DFT results

trigonal Mn2V8CGe6 [P-31m] was studied in GGA-PBE, where its magnetic moment equals 0.20 μB/atom.

rhombohedral ZrMoN2 [R-3m] (-1.5% biaxial strain in the (0001) plane) was studied in PET-MAD-S 1.6 (machine-learned potential), where its energy relative to the unstrained cell equals 4.804 meV/atom and its mean in-plane stress, positive in tension equals -4.389 GPa.

Within LAK, orthorhombic WMo6 [Fmmm] (-3% biaxial strain in the (010) plane) is found to have a calculated band gap of 0.00 eV.

Cu2TiP2Cl2 [Fmm2] was studied in r²SCAN+rVV10 (remark: doubtful: the gap is so narrow that the bands may be inverted), where its hole mass (harmonic mean over directions) equals 1.610 m_e.

orthorhombic BaPbTi2O6 [Pmm2] was studied in PW91 (remark: doubtful), where its hole mass (harmonic mean over directions) equals 0.903 m_e.

tetragonal RuIn3 [P42/mnm] was studied in r²SCAN, where its lattice constant a equals 7.030 Å, its lattice constant c equals 7.307 Å, its density equals 8.195 g/cm³, its mean distance to the nearest neighbour equals 2.672 Å, its shortest distance from Ru to its first shell of neighbours equals 2.655 Å and its longest distance from Ru to its first shell of neighbours equals 3.102 Å. In experiments on it, a = 6.995, c = 7.236 Å (powder X-ray diffraction).

NaBiS2 [R-3m] was studied in GGA-PBEsol, where its volume equals 23.4 Å³/atom.

monoclinic W3MoS2Se6 [Pm] (+4.5% uniaxial strain along [010]) was studied in optB88-vdW, where its hole mass (harmonic mean over directions) equals 0.802 m_e, its energy relative to the unstrained cell equals 20.45 meV/atom and its uniaxial stress, positive in tension equals 6.708 GPa.

GeSiN2O [Cc] (-2% uniaxial strain along [010]) was studied in GGA-PBEsol, where its lattice constant a equals 9.186 Å, its lattice constant b equals 5.532 Å, its lattice constant c equals 4.995 Å, its density equals 3.787 g/cm³, its mean distance to the nearest neighbour equals 1.698 Å and its shortest distance from Ge to its first shell of neighbours equals 1.766 Å.

Within r²SCAN, LuNi2Ge2 [I4/mmm] (remark: without LO-TO splitting) is found to have a highest zone-center phonon of 268 cm-1.

Within DFT-LDA, orthorhombic AlGaAs2 [Pmc21] is found to have a volume of 22.3 Å³/atom.

Within CHGNet 0.3.0 (machine-learned potential), cubic palladium [Fd-3m] is found to have a lowest optical phonon at the zone centre (negative if imaginary) of -67.82 cm⁻¹.

hexagonal LiAuSe [P63/mmc] (on the lattice of LiAuTe) was studied in PET-MAD-S 1.6 (machine-learned potential), where its lowest optical phonon at the zone centre (negative if imaginary) equals -154.3 cm⁻¹.

orthorhombic Sc5InN6 [Cmmm] (+2% biaxial strain in the (100) plane, other dimensions held) was studied in GGA-PBE, where its hole mass (harmonic mean over directions) equals 0.348 m_e, its energy relative to the unstrained cell equals 12.16 meV/atom and its mean in-plane stress, positive in tension equals 8.057 GPa.

Within DFT-LDA, monoclinic Zn2HgS2Se [Cm] is found to have an electron effective mass of 0.08 m_e.

Within r²SCAN, tetragonal Sr2TiNbO6 [P4/mmm] is found to have a density of states within about 0.2 eV of the Fermi level of 0.218 states/eV per atom.

orthorhombic TiRu2NbO8 [Cmmm] was studied in optB88-vdW, where its calculated band gap equals 0.00 eV.

orthorhombic HfPdSi2 [Pmma] was studied in SevenNet-l3i5 (machine-learned potential) (remark: without LO-TO splitting), where its highest zone-center phonon equals 354 cm-1.

Within r²SCAN+D3(BJ), argutite (germanium oxide) (+2% biaxial strain in the (100) plane) is found to have a calculated band gap of 1.99 eV. In experiments on unstrained GeO2 (rutile, P42/mnm), the band gap is 4.68 eV (10 K, optical absorption).

Within PBEsol0, α-PbO2-type stannic oxide [Pbcn] is found to have a calculated smallest direct gap of 3.268 eV. Measurements on SnO2 (Pbcn) find a band gap of 3.74 eV (film, optical transmission).

monoclinic GaAlSb2 [Cm] (-0.8% uniaxial strain along [001]) was studied in GGA-PBE, where its electron effective mass equals 0.09 m_e.

tetragonal hafnium orthosilicate [I-4m2] was studied in MACE-MPA-0 (machine-learned potential), where its volume equals 11.5 Å³/atom. As measured, HfSiO4 (I41/amd) has a volume of 10.73 Å³/atom (diffraction).

Within r²SCAN+D3(BJ), AsI3 [R-3] (+2% uniaxial strain along [1-100], other dimensions held) is found to have a mean distance to the nearest neighbour of 2.659 Å, a shortest distance from As to its first shell of neighbours of 2.658 Å and a longest distance from As to its first shell of neighbours of 3.265 Å.

tetragonal Pb3HfSn2O9 [P4/mmm] was studied in GGA-PBE, where its hole mass (harmonic mean over directions) equals 1.721 m_e.